Simulation summary

formula  space group  case  theory  remark  result  observed
tetragonal PbSiGe6  #82  -  HSE06  doubtful  computed smallest direct gap 0.210 eV  -
rock-salt TiN  Fm-3m  -  PBEsol  -  V/N 9.3 A^3/atom  volume = 9.51 Å³/atom (diffraction)
cubic barium aluminum oxide (Ba3AlO)  #221  -  r2SCAN  -  formation energy from the elements -1.22 eV/atom  -
trigonal scandium indium aluminum nitride (Sc2InAlN4)  #156  P = 12 GPa  r2SCAN  -  volumetric strain -10.98 %  -
In4AsSb3  Amm2  -  PET-MAD-S 1.6 (machine-learned potential)  metallic, and in good metals electrons carry most of the heat; the lattice part leaves out scattering by electrons, so may be too high  directionally averaged lattice thermal conductivity κL at 300 K 11.16 W m⁻¹ K⁻¹; average lattice thermal conductivity of the isotopically pure crystal at 300 K 11.20 W m⁻¹ K⁻¹  -
BaCu4As2  Cmmm  at 20 GPa  optB86b-vdW  -  DOS within ~0.2 eV of EF 0.338 states/eV per atom  -
tetragonal TiTaCu intermetallic  #129  using the TiWCu cell parameters  r2SCAN  -  c-axis resistivity scaling figure of merit (ρ0λ) 18.48 10⁻¹⁶ Ω m²  -
rhombohedral Ga3BP4  #160  -  r2SCAN  -  formation energy from the elements -0.33 eV/atom  -
hexagonal NiPd5 intermetallic  #189  -  PBEsol  without LO-TO splitting  highest-frequency Γ mode without LO–TO splitting 231 cm^-1  -
orthorhombic MoW2Co intermetallic  #40  -  HSE12s  -  DOS within ~0.4 eV of EF 0.386 states/eV per atom; spin polarization ratio near the Fermi energy 1.68 %; maximum spin magnetic moment on a single atom 2.608 Bohr magnetons  -
MgYScNi2  I-4m2  on the lattice of MgYScPt2  HISS  -  computed band gap 0.00 eV  -
tetragonal silver gold tin antimonide (Ag2Au2SnSb)  #99  -  TPSS  -  DOS within ~0.4 eV of EF 0.320 states/eV per atom  -
trigonal potassium indium selenide (KInSe2)  #164  -  PET-OMAD-S (machine-learned potential)  without LO-TO splitting  highest-frequency Γ mode without LO–TO splitting 195 cm^-1  -
orthorhombic magnesium zinc oxide (MgZn2O3)  #44  -  HSE06  -  computed smallest direct gap 3.213 eV  MgZn2O3 (alloy, P63mc): band gap = 3.99 eV (film, optical transmission)
Pd7Cd  Fm-3m  -  PET-MAD-S 1.6 (machine-learned potential)  -  formation energy from the elements -0.16 eV/atom  -
orthorhombic francium palladium platinum oxide (Fr2PdPtO4)  #38  -  BEEF-vdW  doubtful: it includes the strain energy of another functional's geometry  formation energy from the elements -0.90 eV/atom  -